1. Al3 Co1 Cu1 Ni1 (P3m1): TPSS DOS near E_F (about ±0.2 eV) 0.402 states/eV per atom
2. LiNbO3 (lithium metaniobate) (Pna2_1), -1.2% biaxial strain in the (001) plane: DFT-PBEsol effective mass of electrons 0.82 m_e
3. C2 Nb1 W1 (R-3m): DFT-PBE volume 11 Å³/atom
4. Fe1 Mn1 Te2 (P-3m1), -0.5% biaxial strain in the (0001) plane: r2SCAN+rVV10 total magnetic moment per atom 1.3 μB per atom
5. CdZn3S4 (Pm): DFT-PBEsol theoretical energy gap 1.7 eV; vs measured: Cd0.25Zn0.75S (alloy, P63mc): band gap 3.2 eV (film, optical absorption)
6. Co2 Fe3 Pt1 (Imma): DFT-PBE total magnetic moment per atom 2.0 μB per atom
7. L10 IrV (P4/mmm): PW91 volume 14 Å³/atom; vs measured: volume 13.79 Å³/atom (diffraction)
8. Fe6 Gd1 Tl6 (Immm): PBE+U lattice parameter a 5.465 Å, unit-cell edge length b 9.387 Å, c 9.512 Å
9. Hf2 O8 Ti1 Zr1 (Pmm2), at 4.5 GPa: MACE-MPA-0 (machine-learned potential) volume 11 Å³/atom
10. ordered Ti0.5Zr0.5S2 (P3m1), -1.5% uniaxial strain along [11-20]: PBE+D3(BJ) (remark: doubtful: the gap is so narrow that the bands may be inverted) effective mass of electrons 0.91 m_e
11. Au4Li (R-3m), -1% biaxial strain in the (0001) plane: DFT-PBEsol theoretical energy gap 0.0 eV
12. Cd1 Mg2 O6 Zn3 (Cm), -2.25% uniaxial strain along [001]: DFT-r2SCAN static dielectric constant 8
13. Hf2 O8 Ti1 V1 (Cm): MACE-MPA-0+D3(BJ) (machine-learned potential) (remark: without LO-TO splitting) highest-frequency Γ mode without LO–TO splitting 875 cm-1
14. CsRbH2 (P4/mmm): DFT-PBEsol elastic Debye temperature θ_D 195.2 K
15. NiAs-type vanadium(II) sulfide: LDA (VWN) DOS near E_F (about ±0.2 eV) 0.717 states/eV per atom, average electron speed at the Fermi level 3.764 10⁵ m/s
16. PbBr2 (plumbous bromide) (Cmce): rev-vdW-DF2 (remark: without LO-TO splitting) highest-frequency Γ mode without LO–TO splitting 144 cm-1
17. In3 O6 Y1 (R3), on the lattice of BiIn3O6: HSE06@PBE theoretical energy gap 3.3 eV
18. Cs1 O1 Rb1 (F-43m), -1.5% biaxial strain in the (001) plane, other dimensions held: DFT-PBEsol (remark: doubtful) hole effective mass (harmonic mean over directions) 2.180 m_e
19. O4 Se2 Ti3 (C2), +1.5% biaxial strain in the (001) plane: PBE0 theoretical minimum direct band gap 3.045 eV
20. Ba1 Mg1 O7 Te2 (Ama2), -3% uniaxial strain along [100]: PET-OMat-S (machine-learned potential) elastic strain energy 7.503 meV per atom, stress along the uniaxial loading direction (positive for tension) -5.441 GPa
21. β-bismuth(I) iodide (C2/m): r2SCAN+D3(BJ) volume 41 Å³/atom; vs measured: volume 39.78 Å³/atom (diffraction)
22. ordered Sn0.375Ge0.625 (Pm): DFT-PBEsol ΔH_f 0.1 eV/atom
23. Nb1 S3 Se1 W1, 2D slab: rev-vdW-DF2 DOS near E_F (about ±0.2 eV) 0.551 states/eV per atom
24. As1 Sb3 Se2 Te4 (R3m): PET-OMat-S+D3(BJ) (machine-learned potential) bulk elastic modulus 35 GPa